Calculated properties

## LiCrRu2 (Fm-3m)
MACE-MPA-0 (machine-learned potential) results
bulk modulus: 161 GPa

## ScBiSe₂Te (R3m, rhombohedral)
PET-MAD-S 1.6+D3(BJ) (machine-learned potential) results
bulk modulus: 38 GPa

## MoTi3Si2Ge2 (Pmm2)
PET-OMAD-S (machine-learned potential) results
bulk modulus: 144 GPa

## carborundum (Imm2, orthorhombic)
GFN1-xTB (tight binding) results
bulk modulus: 183 GPa
experimental value: SiC (zinc blende (3C, beta), F-43m): bulk modulus = 225 GPa (quoted earlier experiment)